[PET-OMAD-S+D3(BJ) (machine-learned potential)] Tl4SnSe8 (space group R3m, no. 160), -1.5% axial strain in the [0001] direction: energy relative to the unstrained cell = 0.949 meV/atom, uniaxial stress, positive in tension = -0.727 GPa
[HSE06+D3] Bi6Se4S2Te3 (space group Cm): calculated band gap = 1.55 eV
[PET-OMat-S+D3(BJ) (machine-learned potential)] Cd5Zn2STe6 (space group Cm, no. 8) (remark: without LO-TO splitting): highest zone-center phonon frequency = 280 cm⁻¹
[PBEsol] ScBi3Ti2O9 (space group C2/m, no. 12): mean distance from the Ti site to its 6 nearest neighbours = 2.000 Å
[LDA] LiFe2B2 (space group I4/mmm, no. 139), keeping the MgFe2B2 lattice: net magnetic moment = 0.00 μB per atom
[BEEF-vdW] MgAl2Se4 (space group Ima2), Ima2 order: volume = 26.0 Å³ per atom
[PBEsol] Mg2Zn4SeTe5 (space group P3m1, no. 156): formation energy = -0.55 eV per atom
[PBEsol] Ti2ZrC (space group P63/mmc, no. 194): bulk modulus = 128 GPa
[SevenNet-l3i5 (machine-learned potential)] TiFe5Co3 (space group Imm2, no. 44): bulk modulus = 211 GPa
[PBEsol] Sn7Pb7Si2 (space group P3m1, no. 156): volume = 35.3 Å³ per atom
[HSE06] Cd4Mg3ZnS2Te6 (space group Cm, no. 8), [010]–[100] shear strain: +4.5%: calculated band gap = 1.75 eV
[PET-MAD-S 1.6 (machine-learned potential)] ScPd6Sn2 (space group P-62m, no. 189) (remark: without LO-TO splitting): highest zone-center phonon frequency = 245 cm⁻¹
[PBEsol] RbLiMoO4 (space group P31c, no. 159), ε_biax = +1% in the (0001) plane (remark: doubtful): hole mass (harmonic mean over directions) = 3.723 m_e
[WC] FeIr2Al4 (space group P42/mmc): density of states within about 0.4 eV of the Fermi level = 0.357 states/eV per atom
[r²SCAN] Cu6AlSn (space group P-6m2, no. 187), keeping the Cu6InSn lattice: bulk modulus = 96 GPa
[LAK] PtCo3Ga4 (space group R3, no. 146): calculated band gap = 0.00 eV
[PBEsol] AuScO2 (space group R-3m, no. 166), keeping the AgScO2 lattice: calculated band gap = 1.62 eV
[r2SCAN+D3(BJ)] V3NbW2Ag2 (space group Pmm2, no. 25), at p = 3 GPa: density of states within about 0.2 eV of the Fermi level = 0.985 states/eV per atom
[r²SCAN] PbMnWO6 (space group P312): net magnetic moment = 0.33 μB per atom
[LDA] Ti3MoN4 (space group R-3m, no. 166), ε_biax = +2% in the (0001) plane: density of states within about 0.2 eV of the Fermi level = 0.492 states/eV per atom
[SevenNet-0 (machine-learned potential)] Co2Pt2Ni3Al7 (space group P4/mmm, no. 123), (001) plane strained biaxially by +2%, remaining dimensions unchanged: energy relative to the unstrained cell = 9.901 meV/atom, mean in-plane stress, positive in tension = 5.826 GPa
[HSE06+D3] TeP2O6F2 (space group P-3, no. 147), ε_biax = +2% in the (0001) plane: calculated smallest direct gap = 4.971 eV, energy relative to the unstrained cell = 1.393 meV/atom, mean in-plane stress, positive in tension = 0.946 GPa
[MS2] Fr2CuCl5 (space group P4/mmm, no. 123): spin polarisation near the Fermi level = 65.54 %, largest spin moment on one atom = 0.593 μB
[SevenNet-l3i5 (machine-learned potential)] Cr2B (space group Fddd, no. 70), ε_biax = +2.4% in the (001) plane: volume = 9.7 Å³ per atom [experimental value: unstrained Cr2B (I4/mcm): volume = 9.67 Å³/atom (diffraction)]